Calculated properties

* LuAgNaF5 (Pmc21, orthorhombic): DFT-HSE06 calculated minimum direct energy gap 5.09 eV
* K4Ti3O8 (R-3m): DFT-r2SCAN crystallographic density Dx 2.61 g/cm3, formation energy with respect to competing phases 50 meV/atom, E_coh 5.44 eV per atom
* BiCaK (P-62m, hexagonal): DFT-HSE06 calculated energy gap 0.61 eV
* LiBF4 (P1, triclinic): PBE0 enthalpy of formation -3.12 eV per atom; vs measured: LiBF4 (P3121): formation enthalpy -1838.4 kJ/mol (298 K)
* SbAsF8 (P1, triclinic): r²SCAN+D4 cell volume per atom 14.6 Å³/atom; vs measured: SbAsF8 (P21/m): volume 15.48 Å³/atom (diffraction)
* Pd3HgS4 (Pm-3n, cubic): DFT-r2SCAN enthalpy of formation -0.27 eV per atom
* glaserite-type V2ScK3O8: DFT-r2SCAN crystallographic density Dx 3.06 g/cm3, formation energy with respect to competing phases -32 meV/atom, E_coh 5.55 eV per atom
* In2MgTe4 (I-4, tetragonal): an optimally tuned hybrid (PBE-based) SR exact-exchange weight from optimal tuning 32.6 %, quadratic spread of the Wannier function used to tune the functional 3.09 Å²
* DyB2O4I (P-1, triclinic): r²SCAN+rVV10 bulk modulus 32 GPa
* Bi3Tl2O4Br3 (P4/mmm, tetragonal): r²SCAN+rVV10 crystallographic density Dx 8.38 g/cm3, formation energy with respect to competing phases 0 meV/atom, E_coh 3.57 eV per atom
* Na2CsH3 (Immm, orthorhombic): DFT-r2SCAN cell volume per atom 19.6 Å³/atom
* Mg2SiS4 (I-42m, tetragonal): DFT-HSE06 calculated minimum direct energy gap 5.05 eV
* Fe8As (I4/mmm, tetragonal): DFT-r2SCAN enthalpy of formation 0.00 eV per atom
* AgIO3 (I4/m, tetragonal): DFT-r2SCAN magnetic moment per atom 0.00 μB/atom
* TaMn4Fe3 (P-3m1): DFT-r2SCAN crystallographic density Dx 8.76 g/cm3, E_coh 4.30 eV per atom, density of states at the Fermi energy 0.75 per eV per atom
* U3N5 (R-3m, rhombohedral): DFT-r2SCAN magnetic moment per atom 0.38 μB/atom